{"compound": "LiSm2Rh2", "space_group": "Immm", "method": "the Hubbard-I limit (on PBEsol, with multiplets scaled to measurement)", "unoccupied 4f state energy measured from the Fermi energy [eV]": 1.33, "Hubbard-I lanthanide valency": 3}